In experiments on Ca2Ru2O7 (Fd-3m), a = 10.197 Å (cubic pyrochlore, single crystal, 300 K, single-crystal X-ray diffraction). With r²SCAN, we obtain for Ca$_2$Ru$_2$O$_7$ (Fd$\bar{3}$m) (remark: doubtful: the cells may be in different spin or electronic states, so their differences needn't come from the stated change) a unit-cell parameter a of 10.16 Å. With r²SCAN, we obtain for Ga substituting for Sb (4-fold site) in Sr2Ag4BiSb3 (C222) (1 in 9) a unit-cell parameter a of 6.571 Å, a lattice parameter b of 6.607 Å, a unit-cell edge length c of 12.12 Å, an average distance from the impurity site to the 4 nearest atoms of 2.747 Å and a per-atom volume change ΔV/V$_0$ of -1.645 %. With r²SCAN, we obtain for a gallium-for-mercury substitution (Ga$_\text{Hg}$) in CdHgZn$_2$Te$_4$ (P$\bar{4}$m2) (1 in 4) a unit-cell parameter a of 4.471 Å, a unit-cell edge length c of 12.74 Å, an average distance from the impurity site to the 4 nearest atoms of 2.769 Å and a per-atom volume change ΔV/V$_0$ of 0.035 %. Calculations on a chlorine-for-tellurium substitution (Cl$_\text{Te}$) (site 6 of 6) in Be$_2$HgZn$_3$Te$_6$ (Cm) (1 in 18) with r²SCAN yield a unit-cell parameter a of 16.12 Å, a lattice parameter b of 4.223 Å, a unit-cell edge length c of 10.12 Å, an average distance from the impurity site to the 4 nearest atoms of 2.761 Å and a per-atom volume change ΔV/V$_0$ of 0.432 %. With r²SCAN, we obtain for a calcium-for-titanium substitution (Ca$_\text{Ti}$) in β-Ti$_3$Au (1 in 24) a unit-cell parameter a of 5.123 Å, an average distance from the impurity site to the 14 nearest atoms of 3.046 Å and a per-atom volume change ΔV/V$_0$ of 2.155 %. Calculations on a tellurium-for-indium substitution (Te$_\text{In}$) in rock-salt InP (1 in 27) with r²SCAN yield a unit-cell parameter a of 5.502 Å, an average distance from the impurity site to the 6 nearest atoms of 2.737 Å and a per-atom volume change ΔV/V$_0$ of 0.322 %. With r²SCAN, we obtain for Al substituting for In in CuInCl4 (I-4) (20% Al) (remark: doubtful: two programs disagree under PBEsol) a unit-cell parameter a of 5.440 Å and a per-atom volume change ΔV/V$_0$ of -1.278 %. With r²SCAN, we obtain for KVSe2 (P63/mmc) a unit-cell parameter a of 3.525 Å, a unit-cell edge length c of 15.98 Å, a crystal density of 4.789 g cm⁻³, a mean nearest-neighbor separation of 2.706 Å and a minimum atomic pair distance r$_{min}$ of 2.540 Å. With r²SCAN, we obtain for Bi substituting for Zr in Mg2HfZrN4 (P2/m) (1 in 4) a unit-cell parameter a of 5.480 Å, a lattice parameter b of 3.215 Å, a unit-cell edge length c of 5.575 Å, an average distance from the impurity site to the 6 nearest atoms of 2.324 Å and a per-atom volume change ΔV/V$_0$ of 1.799 %. With r²SCAN, we obtain for P substituting for Ge in Cu2ZnGeTe4 (I-42m) (1 in 4) a unit-cell parameter a of 6.038 Å, a unit-cell edge length c of 11.92 Å, an average distance from the impurity site to the 4 nearest atoms of 2.634 Å and a per-atom volume change ΔV/V$_0$ of -0.174 %. Calculations on an indium-for-palladium substitution (In$_\text{Pd}$) (site 2 of 4) in Y$_2$Pd$_9$Te (P4/mmm) (1 in 36) with r²SCAN yield a unit-cell parameter a of 4.078 Å, a unit-cell edge length c of 12.36 Å, an average distance from the impurity site to the 12 nearest atoms of 2.937 Å and a per-atom volume change ΔV/V$_0$ of 0.782 %. With r2SCAN+D3(BJ), we obtain for NbWS4 (Cm) a unit-cell parameter a of 5.624 Å, a lattice parameter b of 3.247 Å and a unit-cell edge length c of 24.40 Å. With r²SCAN, we obtain for a zirconium-for-titanium substitution (Zr$_\text{Ti}$) (next to 8 Ti and 4 Zn) in Ti$_4$AuZn (P4/mmm) (1 in 16) a unit-cell parameter a of 3.059 Å, a unit-cell edge length c of 10.74 Å, an average distance from the impurity site to the 12 nearest atoms of 2.946 Å and a per-atom volume change ΔV/V$_0$ of 1.564 %. With GGA-PBEsol, we obtain for a thin film exposing the (100) face of La$_2$Pd$_2$Ge (about 11 Å thick (on the ordered crystal's own axes)) a unit-cell parameter a of 3.994 Å, a lattice parameter b of 7.516 Å, a mean nearest-neighbor separation of 2.778 Å and a thickness t measured between outermost atomic centres of 9.788 Å. With r²SCAN, we obtain for Ta8Ir (I4/mmm) a unit-cell parameter a of 9.727 Å, a unit-cell edge length c of 3.321 Å, a crystal density of 17.33 g cm⁻³, a mean nearest-neighbor separation of 2.815 Å and a minimum atomic pair distance r$_{min}$ of 2.807 Å. Calculations on SnGeO4 (I41md) with r²SCAN yield a unit-cell parameter a of 6.506 Å and a unit-cell edge length c of 6.074 Å. Calculations on a rhodium-for-gallium substitution (Rh$_\text{Ga}$) in TlSe-type InGaTe$_2$ (1 in 8) with r²SCAN yield a unit-cell parameter a of 8.426 Å, a unit-cell edge length c of 6.945 Å, an average distance from the impurity site to the 4 nearest atoms of 2.554 Å and a per-atom volume change ΔV/V$_0$ of -0.452 %. Calculations on Ca$_2$RuIrSn$_4$ (Amm2) with r²SCAN yield a unit-cell parameter a of 7.607 Å, a lattice parameter b of 4.306 Å and a unit-cell edge length c of 10.89 Å. With r²SCAN, we obtain for a gallium-for-gold substitution (Ga$_\text{Au}$) (site 3 of 3) in Au$_5$Ag (P$\bar{6}$m2) (2.22% Ga) a unit-cell parameter a of 2.892 Å, a unit-cell edge length c of 14.50 Å, an average distance from the impurity site to the 12 nearest atoms of 2.886 Å and a per-atom volume change ΔV/V$_0$ of 0.042 %. Calculations on a hafnium-for-tin substitution (Hf$_\text{Sn}$) in kesterite-type Cu$_2$ZnSnSe$_4$ (1 in 4) with r²SCAN yield a unit-cell parameter a of 5.698 Å, a unit-cell edge length c of 11.37 Å, an average distance from the impurity site to the 4 nearest atoms of 2.536 Å and a per-atom volume change ΔV/V$_0$ of -0.174 %. With r²SCAN, we obtain for a manganese-for-vanadium substitution (Mn$_\text{V}$) in NbVP (P31m) (1 in 9) a unit-cell parameter a of 6.543 Å, a unit-cell edge length c of 3.341 Å, an average distance from the impurity site to the 12 nearest atoms of 2.694 Å and a per-atom volume change ΔV/V$_0$ of -0.774 %. With r²SCAN, we obtain for a molybdenum-for-strontium substitution (Mo$_\text{Sr}$) (12-fold site) in Ruddlesden–Popper Sr$_3$Ti$_2$O$_7$ (1 in 12) a unit-cell parameter a of 3.883 Å, a unit-cell edge length c of 20.40 Å, an average distance from the impurity site to the 12 nearest atoms of 2.722 Å and a per-atom volume change ΔV/V$_0$ of -0.684 %. Calculations on Pt substituting for Ir in Fe3Ir (P4/mmm) (1 in 8) with r²SCAN yield a unit-cell parameter a of 4.177 Å, a unit-cell edge length c of 2.931 Å, an average distance from the impurity site to the 8 nearest atoms of 2.567 Å and a per-atom volume change ΔV/V$_0$ of 0.385 %. Calculations on Hf$_4$TaSe$_{10}$ (P$\bar{3}$m1) with r2SCAN+D3(BJ) yield a unit-cell parameter a of 3.700 Å and a unit-cell edge length c of 31.05 Å. With r2SCAN+rVV10, we obtain for a cadmium-for-lead substitution (Cd$_\text{Pb}$) in litharge (PbO) (1 in 16) a unit-cell parameter a of 3.996 Å, a unit-cell edge length c of 4.939 Å, an average distance from the impurity site to the 4 nearest atoms of 2.191 Å and a per-atom volume change ΔV/V$_0$ of -0.570 %. Calculations on LaPtAlSi$_2$ (I4mm) with r²SCAN yield a unit-cell parameter a of 4.379 Å, a unit-cell edge length c of 9.943 Å, a crystal density of 7.265 g cm⁻³, a mean nearest-neighbor separation of 2.609 Å and a minimum atomic pair distance r$_{min}$ of 2.439 Å. With GGA-PBEsol, we obtain for CrFe$_4$Rh (F$\bar{4}$3m) (remark: doubtful) a unit-cell parameter a of 6.510 Å. Calculations on ReNb₂TaS₈ (Imm2) with r2SCAN+D3(BJ) yield a unit-cell parameter a of 3.268 Å, a lattice parameter b of 24.18 Å and a unit-cell edge length c of 5.660 Å. Calculations on a lead-for-tin substitution (Pb$_\text{Sn}$) (next to 6 Nb and 6 Sn) in TiNbCSn (P$\bar{6}$m2) (1 in 8) with r²SCAN yield a unit-cell parameter a of 3.183 Å, a unit-cell edge length c of 14.02 Å, an average distance from the impurity site to the 12 nearest atoms of 3.097 Å and a per-atom volume change ΔV/V$_0$ of 0.542 %. Calculations on Zr substituting for Hf in Hf2FeIr2CuGa2 (P-4m2) (25% Zr) with GGA-PBEsol (remark: doubtful: the k-mesh, or the interpolation on it, may be too coarse) yield a unit-cell parameter a of 4.385 Å and a unit-cell edge length c of 6.149 Å. With rev-vdW-DF2, we obtain for an iron-for-germanium substitution (Fe$_\text{Ge}$) in GeSb$_2$Te$_4$ (R3m) (1 in 4) a unit-cell parameter a of 4.221 Å, a unit-cell edge length c of 42.15 Å, an average distance from the impurity site to the 3 nearest atoms of 2.664 Å and a per-atom volume change ΔV/V$_0$ of -2.245 %. Calculations on Ba$_2$CuGa$_3$Al$_4$ (C222) with r²SCAN yield a unit-cell parameter a of 6.340 Å, a lattice parameter b of 6.350 Å and a unit-cell edge length c of 10.99 Å.